Computed values

| Formula | Space group | System | observed | Functional | Calculated lowest direct band-gap energy E$_{dir}$ [eV] |
|---|---|---|---|---|---|
| Ba$_{2}$InSbSe$_{5}$ | Cmc2$_{1}$, No. 36 | -1.5% isotropic strain within the (001) plane | - | HSE06@PBE | 2.073 |
| ordered Mg$_{0.5}$Cd$_{0.5}$S$_{0.25}$Se$_{0.25}$Te$_{0.5}$ | Pmm2, No. 25 | +1% (001) biaxial strain, out-of-plane dimension fixed | - | HSE06@PBE | 1.837 |
| ScGa3O6 | P-3m1 | - | - | DFT (PBEsol) | 2.044 |
| ordered Sn$_{0.25}$Ge$_{0.5}$Si$_{0.25}$O$_{2}$ | P2/m, No. 10 | +1% (001) biaxial strain, out-of-plane dimension fixed | - | HSE06@PBE | 3.314 |
| ordered GeS$_{0.25}$Se$_{0.5}$Te$_{0.25}$ | Pm, No. 6 | - | - | rev-vdW-DF2 | 0.660 |
| CdGa$_{2}$O$_{4}$ | I$\bar{4}$, No. 82 | pressure: 4 GPa | CdGa2O4 (Fd-3m) at ambient pressure: band gap = 3.5 eV (powder, diffuse reflectance) | PBE0@PBE | 4.179 |
| W2Mo2S5Se3 | - | sheet | - | DFT (LDA) | 1.612 |
| forsterite (Mg2SiO4) | Pnma | at 5 GPa | Mg2SiO4 (forsterite, Pnma) at ambient pressure: band gap = 8.8 eV | DFT (r2SCAN) | 5.909 |
| ordered K$_{0.8}$Na$_{0.2}$Cl | I4/m, No. 87 | - | - | DFT (r2SCAN) | 5.779 |
| K$_{3}$Cd$_{2}$Cl$_{7}$ | I4/mmm, No. 139 | -2.25% isotropic strain within the (100) plane | - | PBE+D3 | 2.909 |
| ScNbO$_{4}$ | P$\bar{4}$m2, No. 115 | pressure: 6 GPa | ScNbO4 (P2/c): optical gap = 4.8 eV (from a fit with excitons, not a Tauc plot, at room temperature, by diffuse reflectance, on a powder) | hybrid DFT (HSE06) | 3.546 |
| ordered MoS$_{0.5}$Se$_{1.5}$ | Pmn2$_{1}$, No. 31 | -2.4% (001) biaxial strain, out-of-plane dimension fixed | - | r2SCAN+D3(BJ) | 1.231 |
| Cd$_{2}$ZnTe$_{3}$ | Cmc2$_{1}$, No. 36 | +2% isotropic strain within the (010) plane | - | PBE0@PBE | 2.088 |
| Al3P2As | C222 | +2.4% biaxial strain in the (001) plane | - | PBE+D3 | 1.370 |
| delafossite ScCuO2 | R-3m | - | optical gap = 3.88 eV (3-layer polytype, powder, UV-vis absorption spectra) | r2SCANh | 3.329 |
| pyrite-type RuS2 | Pa-3 | +1.5% biaxial strain in the (001) plane | unstrained RuS2 (Pa-3): smallest direct gap = 1.85 eV | HSE06@PBE | 2.096 |